* GeSi2O6 [C222], -1% uniaxial strain along [001]: DFT-PBE (remark: doubtful) minimum first-shell coordination distance d_min of Ge 1.759 Å, d_max from Ge to its first coordination shell 1.759 Å
* 3C-carborundum [F-43m], uniaxial [001] strain of -0.5%: HSE06@PBE calculated direct band gap 5.741 eV [measured: unstrained SiC (cubic, F-43m): smallest direct gap 6.0 eV (300 K)]
* LiLaVAs2 [Pmmm], collinear AFM, moments changing sign from one (100) plane to the next: WC DOS within ~0.4 eV of EF 0.672 states/eV per atom, largest on-site spin moment 2.059 μB
* PdNi [P-3m1], biaxial ε∥ = -3%, (0001) plane: revPBE magnetic moment per atom 0.5 μ_B/atom
* AlInSiGeO7 [P1]: B3LYP calculated band gap 4.9 eV
* BaSrNbTiO6 [P4mm], (001)-plane biaxial strain: +2.4%, cell clamped out of plane: revPBE DOS within ~0.2 eV of EF 0.217 states/eV per atom
* GaInNSb [R3m]: rev-vdW-DF2 atomic volume 20 Å^3/atom
* Hf3ZrO8 [P-42m], biaxial ε∥ = -2.25%, (001) plane: DFT-PBE atomic volume 11 Å^3/atom
* wurtzite lanthanum mononitride: DFT-PBEsol softest optical mode frequency at q = 0 (negative if unstable) 89.34 cm-1
* Ti3TaSi8 [Cm], uniaxial [010] strain of +1.2%: SevenNet-l3i5 (machine-learned potential) atomic volume 15 Å^3/atom
* CuAu-type InGaP2, uniaxial [110] strain of +1.5%: PET-OMat-S (machine-learned potential) (remark: without LO-TO splitting) highest Γ-point phonon frequency 322 cm-1 [measured: unstrained InGaP2 (alloy, F-43m): highest zone-centre phonon 372 cm⁻¹ (infrared transmission)]
* cadmium niobate [Fd-3m]: DFT-PBEsol crystallographic density Dx 6.226 g/cm^3, mean distance to the closest neighbouring atom 2.041 Å, cell parameter a 10.37 Å, avg. NN distance at the Nb site (6 neighbors) 1.964 Å [measured: density 6.28 g/cm³ (cubic, 298 K), a = 10.37 Å (diffraction)]
* Ga4Al2SbPAs4 [C2]: DFT-PBEsol atomic volume 23 Å^3/atom
* paraelectric LiNbO3 [R-3c]: DFT-r2SCAN (remark: doubtful: it includes the strain energy of another functional's geometry) relative total energy (C2/m phase taken as zero) -30.48 meV/atom
* ZnGaAlO4 [Imma]: MACE-MPA-0+D3(BJ) (machine-learned potential) bulk modulus B0 187 GPa
* Nb3VO8 [C222]: DFT (LDA) (remark: doubtful: it includes the strain energy of another functional's geometry) formation energy -2.9 eV per atom